BaSrPt₁₀ (P6/mmm), +2% equibiaxial strain in (0001)
functional: PBE+SOC
near-Fermi-level density of states (DOS, window half-width ≈ 0.4 eV): 0.823 states/eV per atom

orthorhombic tridymite (SiO₂) (C222₁), +3% [010] uniaxial strain
functional: DFT (PBEsol)
unit-cell edge length a: 4.992 angstrom
cell length b: 9.106 angstrom
crystal density: 2.130 g/cc
mean nearest-neighbor separation: 1.614 angstrom
shortest Si–X distance (X in the first shell): 1.609 angstrom
d_max from Si to its first coordination shell: 1.620 angstrom
experiment: SiO2 (C2221): a = 5.034, b = 8.755, c = 8.212 Å (diffraction, on the paper's own axes); unstrained SiO2 (α-tridymite, C2221): density 2.26 g/cm³ (natural mineral)

CoIrNi₂Si₄ (Pm)
functional: MACE-MPA-0 (machine-learned potential)
lowest zone-center optical phonon frequency (negative if imaginary): 107.3 cm-1

Ta3N5 (Cmcm), -3.6% biaxial strain in the (001) plane
functional: DFT (LDA)
electron effective mass: 0.32 m0

PbSn₃Se₈ (Cmmm)
functional: DFT (PBEsol)
unit-cell edge length a: 9.088 angstrom
cell length b: 9.172 angstrom
unit-cell edge length c: 8.112 angstrom
crystal density: 5.870 g/cc
mean nearest-neighbor separation: 2.683 angstrom

AgCu2Sn (Pm), +1.6% uniaxial strain along [010], other dimensions held
functional: DFT (LDA)
mean nearest-neighbor separation: 2.640 angstrom
shortest Cu–X distance (X in the first shell): 2.565 angstrom
d_max from Cu to its first coordination shell: 3.119 angstrom

CrMnP (P4/nmm)
functional: DFT (PBE)
average volume per atom: 11.7 Å³ per atom

AuAg₃ (R-3m)
functional: DFT (PBE)
near-Fermi-level density of states (DOS, window half-width ≈ 0.2 eV): 0.268 states/eV per atom
⟨vF⟩: 13.05 10⁵ m/s

wurtzite CdSe
functional: DFT (PBEsol)
bulk modulus B: 52 GPa
experiment: bulk modulus 53.4 GPa

WCr₃O₁₂ (Pm), +1.5% equibiaxial strain in (001)
functional: rVV10
calculated direct gap Eg,dir: 1.307 eV

dhcp Pd (P6₃/mmc)
functional: TPSS
near-Fermi-level density of states (DOS, window half-width ≈ 0.2 eV): 2.174 states/eV per atom
⟨vF⟩: 2.342 10⁵ m/s

SiSn (Fm-3m)
functional: revTPSS
near-Fermi-level density of states (DOS, window half-width ≈ 0.2 eV): 0.518 states/eV per atom
⟨vF⟩: 13.12 10⁵ m/s